First-principles data

La2CoO4 in I4/mmm, -2.4% biaxial strain in the (001) plane; PBEsol; lattice constant a 3.675 Å; lattice parameter c 12.94 Å; ρ 7.614 g/cm^3; mean distance to the closest neighbouring atom 2.128 Å; smallest first-neighbour distance of oxygen 1.838 Å; maximum distance from O to its first-shell neighbors 2.390 Å
Co1 F4 Fe1 in Cmmm; PBE; highest spin moment of any atom 3.637 μB
YNi2Al3 in P6/mmm; PBEsol (remark: doubtful: the average over energy may be far from the value at the Fermi level itself, and can even change the other way); density of states N(E) averaged over approximately E_F ± 0.4 eV 0.479 states/eV per atom
ZnGeO2 in P4mm; rev-vdW-DF2 (remark: doubtful: the cell is unstable against strain in DFT); elastic constant C11 69.98 GPa; elastic constant C12 92.02 GPa; elastic constant C13 11.01 GPa; elastic constant C33 17.23 GPa; elastic constant C44 -8.65 GPa
alpha-CsPbBr3; PBE; lattice constant a 6.007 Å; ρ 4.442 g/cm^3; mean distance to the closest neighbouring atom 3.252 Å; vs experiment: a = 5.874 Å (perovskite, high-temperature form); CsPbBr3 (orthorhombic, Pnma): density 4.86 g/cm³
Bi1 Hg1 Li2 in F-43m; r²SCAN; ρ 7.689 g/cm^3; mean distance to the closest neighbouring atom 3.097 Å; lattice constant a 7.152 Å; ⟨d⟩ from the Hg site to its 8 NNs 3.097 Å
SbGaAl2N4 in P3m1; PBE; ρ 4.905 g/cm^3; mean distance to the closest neighbouring atom 1.955 Å; lattice constant a 3.214 Å; lattice parameter c 11.40 Å; ⟨d⟩ from the Sb site to its 4 NNs 2.358 Å
Mo1 O6 W1 in P4cc; r²SCAN; atomic volume 13.6 Å³ per atom
Al2 Nb1 O8 Ta1 in I-4m2; MACE-MPA-0 (machine-learned potential); G_Hill 65.10 GPa; Young's modulus (Voigt–Reuss–Hill average) 178.2 GPa; elastic constant C11 442.1 GPa; elastic constant C12 115.3 GPa; elastic constant C13 138.2 GPa; elastic constant C33 374.9 GPa
Ga1 In1 Sb2 in P3m1, biaxially strained by -1% in the (10-10) plane; PET-MAD-S 1.6 (machine-learned potential) (remark: without LO-TO splitting); highest optical phonon frequency at Γ 210 1/cm
Co1 Ge1 Ni1 Si1 in Pm, -1% axial strain in the [001] direction; PBE; atomic volume 12.8 Å³ per atom
wurtzite InN in P63mc; PET-MAD-S 1.6+D3(BJ) (machine-learned potential); G_Hill 54.16 GPa; Young's modulus (Voigt–Reuss–Hill average) 144.2 GPa; elastic constant C11 223.6 GPa; elastic constant C12 115.7 GPa; elastic constant C13 95.15 GPa; elastic constant C33 226.4 GPa; vs experiment: C12 104 GPa (wurtzite, 300 K); InN (P63mc): C11 225 GPa (film, grazing-incidence inelastic x-ray scattering), C13 108 GPa (film, grazing-incidence inelastic x-ray scattering), C33 265 GPa (film, grazing-incidence inelastic x-ray scattering)
BaSrTi2O6 in P4/mmm, -2% biaxial strain in the (110) plane; PBE; atomic volume 12.3 Å³ per atom
Mg2 O6 Si1 Sn1 in R3; MACE-MPA-0+D3(BJ) (machine-learned potential); G_Hill 93.01 GPa; Young's modulus (Voigt–Reuss–Hill average) 235.2 GPa; elastic constant C11 337.0 GPa; elastic constant C12 129.5 GPa; elastic constant C13 75.19 GPa; elastic constant C33 279.3 GPa
SiGe3 in P-4m2; PBEsol; formation energy per atom 0.01 eV atom⁻¹
Al1 As1 B1 Sb1 in R3m; r²SCAN; directionally averaged hole effective mass (harmonic mean) 0.219 m_e
half-Heusler ScNiSb; MACE-MPA-0 (machine-learned potential) (remark: without LO-TO splitting); highest optical phonon frequency at Γ 234 1/cm
AuAgSn8 in C222; SevenNet-l3i5 (machine-learned potential); atomic volume 26.5 Å³ per atom
Co1 Ni1 Sn2 in Pnnm; LDA; density of states N(E) averaged over approximately E_F ± 0.2 eV 0.585 states/eV per atom
Hf1 N3 Nb1 Ta1 in I4mm; SevenNet-l3i5 (machine-learned potential) (remark: doubtful: it relaxed to a cell whose proportions differ from the given one's by over 8%); atomic volume 11.6 Å³ per atom
Mo2 P4 Ta1 W1 in P-6m2; PBEsol; calculated band gap 0.00 eV
Fe1 Mn1 Ni6 in P4/mmm, biaxially strained by +1.5% in the (100) plane; PBE (remark: doubtful); ⟨σ_∥⟩ (tension positive) 3.394 GPa
As2 Ni2 Sr1 in P4/nmm; WC; density of states N(E) averaged over approximately E_F ± 0.2 eV 0.655 states/eV per atom
Au1 C6 in P6/mmm, external pressure of 3 GPa; GFN1-xTB (tight binding) (remark: doubtful: it relaxed to a cell whose proportions differ from the given one's by over 8%); atomic volume 12.2 Å³ per atom
La1 N3 O6 in R3m, biaxially strained by -3.6% in the (0001) plane; PBEsol; energy relative to the unstrained structure 8.392 meV per atom; ⟨σ_∥⟩ (tension positive) -2.394 GPa
As4 Ga3 In1 in Cm; PBEsol (remark: doubtful); G_Hill 35.67 GPa; Young's modulus (Voigt–Reuss–Hill average) 89.88 GPa; ν_H 0.260; hardness (Vickers, empirical estimate) 5.386 GPa; longitudinal wave speed c_L in a polycrystal 4.514 km s⁻¹; transverse wave speed c_T in a polycrystalline solid 2.571 km s⁻¹
Al2 Ca1 O6 Pb1 in P4/mmm; MACE-MPA-0 (machine-learned potential); min. optical phonon freq. at Γ (imag. as negative) -72.11 1/cm
O3 W1 in Pm-3m, biaxially strained by -3% in the (110) plane; PBE; atomic volume 13.6 Å³ per atom; vs experiment: unstrained O3 W1 (P21/c): volume 13.24 Å³/atom (diffraction)
S1 Se2 Zn3 in P3m1; HSE06@PBE; calculated band gap 2.49 eV
C1 Ge1 O4 in Cc, same cell size and shape as SiCO4; PBEsol (remark: doubtful); ⟨d⟩ from the Ge site to its 4 NNs 1.762 Å
Bi1 F1 O1 in R-3m, biaxially strained by -3.6% in the (0001) plane; PBEsol; lattice constant a 3.823 Å; lattice parameter c 21.03 Å; ρ 9.130 g/cm^3; mean distance to the closest neighbouring atom 2.356 Å; smallest first-neighbour distance of bismuth 2.299 Å; maximum distance from Bi to its first-shell neighbors 2.849 Å; vs experiment: unstrained Bi1 F1 O1 (E0_1 type, P4/nmm): density 9.1 g/cm³
WZ InP; PBEsol; calculated band gap 0.64 eV; vs experiment: InP (P63mc): band gap 1.42 eV (nanostructure, 300 K, photoluminescence)